In experiments on bulk YNbO4 (C2/c), the band gap is 4.4 eV (transmittance). HSE12s predicts that the (101) surface of tetragonal YNbO4 (I41/a) (4.7 Å film) has a theoretical band-gap energy of 5.52 eV.

Experiment gives Bi2S3 (Pnma) a band gap of 1.3 eV (direct). LDA gives bismuthinite (Bi2S3) (Pnma, orthorhombic) a theoretical band-gap energy of 1.30 eV.

r2SCAN gives tetragonal RbNaO (P4/nmm, tetragonal) a theoretical band-gap energy of 2.93 eV.

BEEF-vdW gives MnFe7 (I4/mmm) a theoretical band-gap energy of 0.00 eV.

r²SCAN-L gives cubic Ir2ZnAl (Fm-3m, cubic) a theoretical band-gap energy of 0.00 eV.

HSE06 gives a (100) film of WMoCr (about 9 Å thick (on the ordered crystal's own axes)) a theoretical band-gap energy of 0.00 eV.

MGGAC predicts that a (100) thin film of PdZrAs2 (about 8 Å thick (on the ordered crystal's own axes), with Pt for the outermost Pd) has a theoretical band-gap energy of 0.00 eV.

LDA gives tetragonal Rh2Pt (I4/mmm, tetragonal) a theoretical band-gap energy of 0.00 eV.

r2SCAN gives the (110) surface of ZrAgZn2 (Fm-3m) (6.8 Å film) a theoretical band-gap energy of 0.00 eV.

HSE06 predicts that the (11-20) surface of Ba2PI (R-3m) (9.4 Å film) has a theoretical band-gap energy of 1.87 eV.

optB86b-vdW predicts that hexagonal LaCu3 (P63/mmc, hexagonal) has a theoretical band-gap energy of 0.00 eV.

HSE12s gives the (11-20) surface plane of trigonal MnFe2Ni (P3m1, trigonal) (6.1 Å film) a theoretical band-gap energy of 0.00 eV.

Experiment gives In0.25Ga0.75As (alloy, F-43m) a band gap of 1.18 eV (film, strained on GaAs, optical measurement). GW (G0W0 from HSE06) gives orthorhombic InGa3As4 (Amm2, orthorhombic) a theoretical band-gap energy of 1.15 eV.

HSE06 predicts that the (10-11) surface of Ti2Pd2Sn (R-3m) (11.1 Å film) has a theoretical band-gap energy of 0.00 eV.

r2SCAN gives orthorhombic Nb4SeS (Imma, orthorhombic) a theoretical band-gap energy of 0.00 eV.

vdW-DF-C09 gives the (100) surface plane of monoclinic RbAgO2 (C2/c, monoclinic) (9.8 Å film) a theoretical band-gap energy of 0.45 eV.

As measured, bulk AgAlO2 (3-layer polytype, R-3m) has a band gap of 3.2 eV (powder, diffuse reflectance). PBEsol gives the (10-10) surface plane of delafossite AgAlO2 (R-3m, rhombohedral) (4.2 Å film) a theoretical band-gap energy of 0.00 eV.

HSE06 predicts that the (11-20) surface plane of trigonal HgZn3S4 (P3m1, trigonal) (9.6 Å film) has a theoretical band-gap energy of 2.65 eV.

HSE06 predicts that the (100) surface plane of orthorhombic TiPtSi2 (Pmn21, orthorhombic) (4.0 Å film) has a theoretical band-gap energy of 0.00 eV.

HSEsol predicts that the (11-20) surface plane of rhombohedral CoAuSn6 (R-3, rhombohedral) (12.6 Å film) has a theoretical band-gap energy of 0.00 eV.

N12-SX predicts that an atomically thin sheet of triclinic AgBSe2 (P-1, triclinic) (1 layer) has a theoretical band-gap energy of 2.42 eV.

r2SCAN gives a (100) thin film of Ti6RuFe (about 11 Å thick ({110} on the underlying tetragonal axes), with Ni for the outermost Fe) a theoretical band-gap energy of 0.00 eV.

r2SCAN gives a (110) thin film of Y2ZnIn (about 8 Å thick, with Al for the outermost In) a theoretical band-gap energy of 0.00 eV.

HSEsol predicts that the (110) surface plane of monoclinic Tl5Br4I (C2/m, monoclinic) (8.9 Å film) has a theoretical band-gap energy of 3.44 eV.

PBEsol+D3(BJ) gives the (001) surface plane of orthorhombic CsAuTe (Pmma, orthorhombic) (21.8 Å film) a theoretical band-gap energy of 1.22 eV.

PBEsol predicts that the (010) surface plane of orthorhombic Cd2HgSe2Te (Imm2, orthorhombic) (11.1 Å film) has a theoretical band-gap energy of 0.74 eV.

HSE06 predicts that SrCa4Ag2 (P21/m) has a theoretical band-gap energy of 0.00 eV.

HSE06 predicts that hexagonal Ca3NiIn3Ge2 (P-62m, hexagonal) has a theoretical band-gap energy of 0.00 eV.

HSE06+D3(BJ) predicts that a sheet of Sn2O3 (C2/m) (2 layers) has a theoretical band-gap energy of 2.49 eV.

HSE06 predicts that CaCdPH (P63mc) has a theoretical band-gap energy of 1.88 eV.

HSE06 predicts that the (001) surface plane of monoclinic Nb2V2C3 (C2/m, monoclinic) (10.0 Å film) has a theoretical band-gap energy of 0.00 eV.

HISS predicts that the (100) surface plane of orthorhombic YScAg4 (Cmmm, orthorhombic) (5.1 Å film) has a theoretical band-gap energy of 0.00 eV.